First-principles data

At the PBEsol level, In3NAsSb (space group No. 156) (at 1 GPa) shows a calculated energy band gap of 0.0 eV.

According to PBE, Sn2Fe3Cr3 (space group No. 187) has an E_f of 0.2 eV per atom.

According to EAM (force field), PtPdAu2 (space group P2/m) (+0.5% uniaxial strain along [001]) has an E_strain of 0.110 meV per atom and a σ (uniaxial, tension positive) of 0.444 GPa.

At the PBE0@PBE level, phenacite-type germanium nitride shows a calculated energy band gap of 4.1 eV.

According to PBE+D3(BJ), tungsten disulfide (space group No. 194) (-1.2% biaxial strain in the (0001) plane) has an out-of-plane strain normal to (0001) of 0.406 %.

According to PBE, Hf2WMoN4 (space group C2/m) has a volume per atom of 11 A^3/atom.

At the LDA level, NiCr5Te6 (space group No. 164) shows a volume per atom of 19 A^3/atom.

According to PET-OMat-S (machine-learned potential), AlSbO2Se2 (space group No. 65) has a volume per atom of 18 A^3/atom.

At the PBE0@PBE level, ZrSiO4 (space group I41/amd) (+1.5% uniaxial strain along [001], other dimensions held) shows a calculated energy band gap of 7.6 eV. Experimentally, unstrained ZrSiO4 (body-centred tetragonal, I41/amd) has a band gap of 6.5 eV (approximate).

According to r2SCAN, SnPdCu2 (space group No. 11) (+1% biaxial strain in the (001) plane, other dimensions held) has an electronic density of states near the Fermi level (within about 0.2 eV) of 0.343 states/eV per atom, an E_strain of 2.442 meV per atom and a mean biaxial stress (tension positive) of 2.819 GPa.

According to MACE-MPA-0 (machine-learned potential), BaCaC2O6 (space group R-3m) has a single-crystal elastic constant C44 of 10.57 GPa, a Poisson's ratio (Voigt–Reuss–Hill average) of 0.338, a longitudinal sound velocity vl (polycrystalline) of 4.952 km s⁻¹, an aggregate shear-wave velocity VS of 2.451 km s⁻¹ and a θD from elastic constants of 334.6 K.

According to PBE+D3(BJ), AuNaClI (space group No. 25) (on the lattice of AgAuClI) has a mean nearest-neighbour distance of 2.586 angstrom and an average distance from the Na site to its 8 nearest neighbors of 2.941 angstrom.

According to PBE+U, Cr2TiO6 (space group No. 136) has an E_f of -2.5 eV per atom.

According to PBE, Al2PAs (space group P3m1) has a calculated smallest valence-to-conduction band gap at the same k-point of 1.764 eV.

According to B3LYP, MgGeSn2O6 (space group No. 146) has a calculated smallest valence-to-conduction band gap at the same k-point of 3.629 eV.

At the PBE+D3(BJ) level, Cd2ZnSe3 (space group I-4m2) shows a calculated smallest valence-to-conduction band gap at the same k-point of 0.682 eV. When Cd2ZnSe3 (alloy, P63mc) is measured, the band gap is 1.99 eV (295 K, photoluminescence).

According to LDA, W3NbSe8 (space group No. 25) (-1% biaxial strain in the (010) plane) has a volume per atom of 19 A^3/atom.

At the r2SCAN level, K2PdCl4 (space group P4/mmm) (+0.75% biaxial strain in the (001) plane) shows a volume per atom of 29 A^3/atom. Experimentally, unstrained K2PdCl4 (P4/mmm) has a volume of 28.77 Å³/atom (diffraction).

At the PBE level, TaVC (space group P3m1) shows an E_f of -0.5 eV per atom.

At the MACE-MPA-0+D3(BJ) (machine-learned potential) level, CrIn2O6 (space group No. 162) (+1.5% uniaxial strain along [0001]) shows a volume per atom of 12 A^3/atom.

At the r2SCAN level, PtPd3Ge2Si2 (space group Pm) shows an electronic density of states near the Fermi level (within about 0.2 eV) of 0.235 states/eV per atom.

According to PBE, SnMo2TiS8 (space group No. 12) (+2.25% uniaxial strain along [100], other dimensions held) has an electronic density of states near the Fermi level (within about 0.4 eV) of 0.479 states/eV per atom.

At the PET-OMAD-S (machine-learned potential) level, TiZr2NbSi8 (space group No. 38) shows a volume per atom of 15 A^3/atom.

At the PET-OMAD-S (machine-learned potential) level, w-BN (space group P63mc) (+1.6% biaxial strain in the (11-20) plane, other dimensions held) shows an E_strain of 8.821 meV per atom and a mean biaxial stress (tension positive) of 14.52 GPa.